Calculated properties

compound & space group & system & functional & remark & result & experiment \\
\hline
NbSnSSe3 & P3m1, No. 156 & - & r2SCAN+SOC & - & density of states within about 0.2 eV of the Fermi level 0.415 states/eV per atom & - \\
ordered Mg0.5Hg0.5S & I-42d, No. 122 & - & r2SCANh & - & volume 24.1 Å³/atom & - \\
Ba4Sb2O & I4mm, No. 107 & in the Sr4Sb2O lattice & HSE06 hybrid DFT & - & calculated band gap 0.76 eV & - \\
ZrTiNbN3 & P3m1, No. 156 & - & vdW-DF3-opt1 & - & density of states within about 0.2 eV of the Fermi level 0.408 states/eV per atom & - \\
Pb2SnSe3 & Pmmn & on the lattice of Pb2SnS3 & DFT (PBEsol) & - & mean distance to the nearest neighbour 2.901 Å; mean distance from the Se site to its 6 nearest neighbours 2.927 Å & - \\
AuGaTe2 & I-42d & +2.4% uniaxial strain along [110] & r2SCAN meta-GGA & - & volume 30.3 Å³/atom & - \\
α-Sr2VO4 & I4/mmm, No. 139 & (100) in-plane biaxial strain of +2.4% & MACE-MPA-0 (machine-learned potential) & without LO-TO splitting & highest zone-center phonon 485 cm-1 & unstrained Sr2VO4 (I4/mmm): highest zone-centre phonon 605 cm⁻¹ (polycrystal, 280 K, Lorentz fit to infrared reflectivity) \\
Sc2RuPd & P4/mmm, No. 123 & in the Sc2RuNi lattice & DFT (PBEsol) & doubtful: differences from other cells or methods may come from unequal k-meshes, smearings or other settings & lowest optical phonon at the zone centre (negative if imaginary) 143.6 cm⁻¹ & - \\
CuAu2In & P4/mmm & - & r2SCAN meta-GGA & without LO-TO splitting & highest zone-center phonon 155 cm-1 & - \\
Sc2AuAl & P4/mmm & - & r2SCAN meta-GGA & - & density 6.665 g/cm³; mean distance to the nearest neighbour 2.926 Å; lattice constant a 3.314 Å; lattice constant c 7.122 Å; mean distance from the Au site to its 8 nearest neighbours 2.909 Å & - \\
CsAgTe & P-6m2, No. 187 & - & DFT-LDA & - & calculated smallest direct gap 0.598 eV & - \\
Ca3At4I2 & P-1, No. 2 & - & r2SCAN+rVV10 & doubtful: it includes the strain energy of another functional's geometry & energy of mixing from CaAt2 and CaI2 in the P-3m1 structure 0.999 meV/atom & - \\
LuIr2Al3 & P6/mmm & - & HSE06 hybrid DFT & - & density of states within about 0.2 eV of the Fermi level 0.451 states/eV per atom & - \\
AuAlTe2 & I-42d, No. 122 & in the AuGaTe2 lattice & r2SCAN meta-GGA & - & mean distance to the nearest neighbour 2.670 Å; mean distance from the Al site to its 4 nearest neighbours 2.646 Å & - \\
CdGaSbSe & R3m & - & DFT (PBEsol) & - & volume 28.4 Å³/atom & - \\
Th4N4BrCl3 & I4mm & - & HSE06 hybrid DFT & - & calculated smallest direct gap 3.965 eV & - \\